C10H6N2O4 (C2/c): calculated and measured properties

Volume. Calculations give 9.88 Å³/atom with r2SCAN+rVV10. In the lab it is 10.68 Å³/atom (293 K, diffraction).